First-principles data

Q: What does rev-vdW-DF2 give for tetragonal ZnPbO2 (P4mm)?
A: The volume is 16.4 Å³ per atom.

Task: estimate the TPSS result for BaPtSb (P-6m2).
Answer: volume 29.7 Å³ per atom

Task: estimate the r²SCAN+D3(BJ) result for tetragonal mercury(II) bromide (P4_2/nmc) ((001) biaxial strain, ε = -1%).
Answer: volume 32.9 Å³ per atom
Measurements on unstrained HgBr2 (Cmc21) find a volume of 32.73 Å³/atom (diffraction).

Task: estimate the PET-OMat-S (machine-learned potential) result for tetragonal CoNiSi4 (P4/mmm).
Answer: volume 12.9 Å³ per atom

Task: estimate the PW91 result for cubic CaMoO3 (P = 6 GPa).
Answer: volume 11.9 Å³ per atom
In the lab, CaMoO3 (Pnma) at ambient pressure shows a volume of 11.84 Å³/atom (diffraction).

Q: What does RPBE give for cubic GeZrO3 (Pm-3m)?
A: The volume is 14.4 Å³ per atom.

Task: estimate the r2SCAN meta-GGA result for trigonal InGa3Al2P6 (P3m1).
Answer: volume 21.2 Å³ per atom

Task: estimate the GGA-PBEsol result for orthorhombic PtPdSi2 (Pmn2_1) (-2% uniaxial strain parallel to [100]).
Answer: volume 14.8 Å³ per atom

Task: estimate the GGA-PBEsol result for Zr3Ag3Hg2 (Pmm2).
Answer: volume 19.5 Å³ per atom

Task: estimate the GGA-PBEsol result for KLiAgI3 (Pmm2).
Answer: volume 34.5 Å³ per atom

Q: What does GGA-PBEsol give for trigonal MgPbAs2 (P3m1)?
A: The volume is 28.9 Å³ per atom.

Q: What does MACE-MPA-0 (machine-learned potential) give for tetragonal CdZn4Se5 (I-4m2) (-2% uniaxial strain parallel to [001])?
A: The volume is 24.8 Å³ per atom.

Task: estimate the MACE-MPA-0 (machine-learned potential) result for rhombohedral CdZnSeTe (R3m).
Answer: volume 23.8 Å³ per atom

Task: estimate the GGA-PBE result for monoclinic Pt4Si3Ge (Pm).
Answer: volume 15.8 Å³ per atom

Task: estimate the GFN1-xTB (tight binding) result for orthorhombic InGaN2 (Pmc2_1) (-1% uniaxial strain parallel to [001]).
Answer: volume 14.8 Å³ per atom

Q: What does PBE+U give for monoclinic lead cobalt tungstate (C2/m)?
A: The volume is 13.3 Å³ per atom.

Q: What does GGA-PBE give for orthorhombic W2PdNi (Pmmm)?
A: The volume is 14.5 Å³ per atom.

Q: What does GGA-PBEsol give for Li3Al2 (R-3m) (+2% biaxial strain in the (0001) plane)?
A: The volume is 16.7 Å³ per atom.

Task: estimate the PET-OMAD-S (machine-learned potential) result for trigonal silicon dioxide (P3_121) ((0001) biaxial strain, ε = +1.2%).
Answer: volume 13.2 Å³ per atom
When unstrained SiO2 (P3121) is measured, the volume is 12.62 Å³/atom (diffraction).

Task: estimate the GGA-PBEsol result for Ba2RuTaO6 (P4/mmm) (+1% biaxial strain in the (001) plane).
Answer: volume 13.4 Å³ per atom

Q: What does GGA-PBEsol give for hexagonal HfRhGe (P-62m) ((0001) biaxial strain, ε = -2%)?
A: The volume is 15.7 Å³ per atom.

Q: What does LAK give for orthorhombic scandium tantalate (Cmmm)?
A: The volume is 12.1 Å³ per atom.

Q: What does GGA-PBEsol give for orthorhombic SnGeO4 (Cmmm) (+1.5% uniaxial strain parallel to [100])?
A: The volume is 10.9 Å³ per atom.

Task: estimate the SevenNet-0 (machine-learned potential) result for ScCu2InO4 (P2/m) (-4.5% uniaxial strain along [100]).
Answer: volume 13.4 Å³ per atom